DFT results

Within HSE06, monoclinic Al₂SSe₂ [Cm] is found to have a calculated bandgap energy of 2.3 eV.
rhombohedral YInCO [R3̄m] was studied in HSE06, where its calculated bandgap energy equals 1.3 eV.
tetragonal Zn₂GaPN₄ [I4̄] (under biaxial strain of +1% in the (001) plane) was studied in HSE06, where its calculated bandgap energy equals 3.8 eV.
monoclinic CdBeSSe [Cm] was studied in HSE06, where its calculated bandgap energy equals 2.4 eV.
Within HISS, orthorhombic ZrMo₅ [Cmmm] is found to have a calculated bandgap energy of 0.0 eV.
rhombohedral Ti₂HfMo₂ [R3̄m] (with the lattice vectors of Ti₂TaMo₂) was studied in HSE06, where its calculated bandgap energy equals 0.0 eV.
In experiments on LiInS2 (orthorhombic, Pna21), the band gap is 3.57 eV (direct). trigonal LiInS₂ [P3m1] was studied in HSEsol, where its calculated bandgap energy equals 3.2 eV.
As measured, unstrained TaN (ε, hexagonal, P-62m) has a band gap of 0 eV (a metal, no gap). Within HSEsol, tetragonal TaN [I4₁md] (under biaxial strain of +0.8% in the (001) plane) is found to have a calculated bandgap energy of 1.0 eV.
Within LDA, tetragonal InGaAl₂N₄ [P4̄2m] (at 10 GPa) is found to have a calculated bandgap energy of 2.3 eV.
Within HSE06, cubic MnCo₂Sn [Fm3̄m] (under biaxial strain of -3% in the (001) plane) is found to have a calculated bandgap energy of 0.0 eV.
Within DD-PBE0, tetragonal ScGaAlN₃ [I4mm] (at 7.5 GPa) is found to have a calculated bandgap energy of 1.5 eV.
tetragonal RbMgP [P4/nmm] was studied in r²SCAN, where its calculated bandgap energy equals 2.1 eV.
tetragonal RuRh₃Al₄ [P4/mmm] (with the lattice vectors of RuCo₃Al₄) was studied in HSE06, where its calculated bandgap energy equals 0.0 eV.
Within HSE06, tetragonal SrAcInO₄ [I4mm] is found to have a calculated bandgap energy of 4.1 eV.
monoclinic Ti₂NbGeSi₅ [C2] was studied in r²SCAN, where its calculated bandgap energy equals 0.0 eV.
Within rVV10, monoclinic Al₂Te₂ClBr [Cm] is found to have a calculated bandgap energy of 1.9 eV.
Within HSE06, orthorhombic Nb₂VAu₂ [Fmmm] is found to have a calculated bandgap energy of 0.0 eV.
Within HISS, tetragonal La₂NiCuC [P4/mmm] (with the lattice vectors of La₂NiZnC) is found to have a calculated bandgap energy of 0.0 eV.
Within rev-vdW-DF2, monoclinic In₂SeS [Cm] (uniaxial [010] strain of +2%) (remark: doubtful: two programs disagree under rev-vdW-DF2) is found to have a calculated bandgap energy of 0.9 eV.
orthorhombic HgP₂ [Pna2₁] (uniaxial [001] strain of -0.75%) was studied in r2SCAN+D4+SOC, where its calculated bandgap energy equals 1.5 eV.
rhombohedral Hg₄MgSeTe₄ [R3m] was studied in B3LYP, where its calculated bandgap energy equals 0.3 eV.
Within HSE06, orthorhombic TiTaMo₆ [Amm2] is found to have a calculated bandgap energy of 0.0 eV.
Experiment gives Sn3O4 (P21/c) a band gap of 2.46 eV (powder, nanostructure, UV-vis diffuse reflectance). Within HSE06, monoclinic Sn₃O₄ [P2₁/c] (under biaxial strain of +1.2% in the (100) plane) is found to have a calculated bandgap energy of 2.6 eV.
Within HSE06, monoclinic La₂HfZrO₇ [Cm] (at 5 GPa) is found to have a calculated bandgap energy of 4.5 eV.